| crystal | space group | case | measured | theory | remark | result |
|---|---|---|---|---|---|---|
| SrMgCu2Zn2 | P-3m1, trigonal | - | - | hybrid DFT (HSE06) | without LO-TO splitting | highest optical phonon frequency at Γ 238 cm^-1 |
| InGeS3 | C2/m | - | - | optB86b-vdW | doubtful | hole effective mass m_h* harmonically averaged over directions 0.807 m0 |
| NbCu | P2/m, monoclinic | - | - | hybrid DFT (HSE06) | - | cell volume per atom 14.9 Å^3/atom |
| MgAl2B6 | P6/mmm, hexagonal | - | - | PET-OMat-S (machine-learned potential) | - | lowest optical phonon frequency at Γ (imaginary shown as negative) 217.6 cm^-1 |
| CuGaC4PN3 | R3m | - | - | DFT (LDA) | - | maximum zone-centre phonon frequency ω_max of the modelled cell 2268 cm^-1 |
| B1 MgSe | - | -1.2% uniaxial strain along [001] | unstrained MgSe (zincblende, F-43m): band gap 4.0 eV | DD-r²SCANH | - | computed minimum direct energy gap 4.262 eV |
| 2H-ZnSe | - | +0.5% uniaxial strain along [11-20] | unstrained ZnSe (P63mc): volume 22.39 Å³/atom (diffraction) | rMS-RPBEl | - | cell volume per atom 23.5 Å^3/atom |
| InBiTa2O8 | P-1, triclinic | - | - | MACE-MPA-0 (machine-learned potential) | - | E_form -2.45 eV atom⁻¹ |
| ZnCdSSe | Cm, monoclinic | at 1 GPa | Cd0.5Zn0.5S0.5Se0.5 (wurtzite, P63mc): band gap 2.45 eV (film, 300 K, optical transmission) | hybrid DFT (HSE06) | - | computed minimum direct energy gap 2.171 eV |
| BaS2 | Immm | +2.4% biaxial strain in the (010) plane | BaS2 (C2/c): band gap 2.72 eV (nanostructure, diffuse reflectance) | DD-PBE0 | - | computed electronic band gap 2.54 eV |
| BaLaSi2Ge2 | P-3m1, trigonal | on the lattice of BaLaAl2Ge2 | - | hybrid DFT (HSE06) | - | electronic DOS in a window of about ±0.2 eV centered on the Fermi energy 0.439 states/eV per atom |
| CuPt-ordered GaAlAs2 | R3m, rhombohedral | +1.5% biaxial strain in the (0001) plane | - | GW (G0W0@HSE06) | - | computed electronic band gap 1.75 eV |
| CuHg2As2O8 | P-1, triclinic | - | - | DFT-PBEsol | - | polycrystalline shear modulus in the Voigt-Reuss-Hill approximation 15.45 GPa; aggregate Young's modulus Y (VRH) 40.70 GPa; maximum zone-centre phonon frequency ω_max of the modelled cell 788.4 cm^-1; maximum site-projected spin moment 0.601 Bohr magnetons; ν_H 0.317; aggregate compressional wave velocity V_P 2.979 km s⁻¹ |
| Al3As3Si3Se2S | P31m, trigonal | - | - | rVV10 | - | E_form -0.44 eV atom⁻¹ |
| Sr2Au | Pnnm | +2.4% biaxial strain in the (010) plane, other dimensions held | - | DFT (r2SCAN) | - | average distance from each atom to its closest neighbor 3.162 Å; shortest Sr–neighbor distance in the first coordination shell 3.162 Å; first-shell Sr bond distance (max.) 3.178 Å |
| VGa2F4 | I4/mmm, tetragonal | - | - | DFT-PBEsol | - | E_form -2.03 eV atom⁻¹ |
| WRu3Si4 | R3, rhombohedral | on the lattice of WRu3Ge4 | - | DFT-PBEsol | without LO-TO splitting | highest optical phonon frequency at Γ 395 cm^-1 |
| Ga3AlN2Sb2 | Cm | - | - | SCAN+rVV10 | - | computed electronic band gap 0.00 eV |
| Sc2AgGa3 | Pmm2 | at 16 GPa | - | DFT-PBEsol | - | lowest optical phonon frequency at Γ (imaginary shown as negative) 87.32 cm^-1 |
| In3Al2P2As3 | R3m, rhombohedral | - | - | MACE-MPA-0 (machine-learned potential) | - | lowest optical phonon frequency at Γ (imaginary shown as negative) 34.59 cm^-1 |
| CdZrIrNi | F-43m, cubic | - | - | hybrid DFT (HSE06) | - | computed electronic band gap 0.00 eV |
| CoAlSi | P21/m | - | - | hybrid DFT (HSE06) | - | cell volume per atom 13.2 Å^3/atom |
| Y3Sc3PtSi2 | P-62m, hexagonal | - | - | PET-MAD-S 1.6 (machine-learned potential) | - | cell volume per atom 22.7 Å^3/atom |
| Ga2AlAs3 | I-4m2 | -1% biaxial strain in the (001) plane | - | DFT (r2SCAN) | - | out-of-plane strain ε_⊥ for the (001) orientation 0.898 % |
| SrBeSbH | P3m1, trigonal | -3% uniaxial strain along [0001] | - | DD-PBE0 | - | computed electronic band gap 2.01 eV |
| RuRh2Pd | P4/mmm | - | - | DFT (r2SCAN) | - | electronic DOS in a window of about ±0.2 eV centered on the Fermi energy 1.097 states/eV per atom; ⟨v_F⟩ 4.623 10⁵ m/s; unscreened plasma energy averaged over polarisation directions 7.472 eV; intraband plasma frequency ω_p (E ∥ ab) 7.944 eV; ħω_p,c 6.424 eV; direction-averaged ρλ 4.955 10⁻¹⁶ Ω m² |
| As2OSeS | P1 | -2.4% biaxial strain in the (010) plane, other dimensions held | - | HSE06+D3(BJ) | without LO-TO splitting | highest optical phonon frequency at Γ 756 cm^-1 |
| Zr2Ir2BiSb | P-4m2 | - | - | DFT-PBEsol | - | hole effective mass m_h* harmonically averaged over directions 0.291 m0; polycrystalline shear modulus in the Voigt-Reuss-Hill approximation 68.05 GPa; aggregate Young's modulus Y (VRH) 178.2 GPa; c11 248.0 GPa; c12 108.2 GPa |
| Ni3CuSn2 | P6/mmm, hexagonal | - | - | DFT (r2SCAN) | - | (ρλ)_c 8.494 10⁻¹⁶ Ω m² |
| Si2Al3 | R-3m | - | - | SevenNet-0 (machine-learned potential) | - | E_form 0.18 eV atom⁻¹ |
| SrSiAs2 | I-42d | - | - | r²SCAN+D3(BJ) | doubtful | static dielectric constant 16.4 |
| YNi3Cu2 | P6/mmm, hexagonal | - | - | SevenNet-l3i5 (machine-learned potential) | - | lowest optical phonon frequency at Γ (imaginary shown as negative) 60.64 cm^-1 |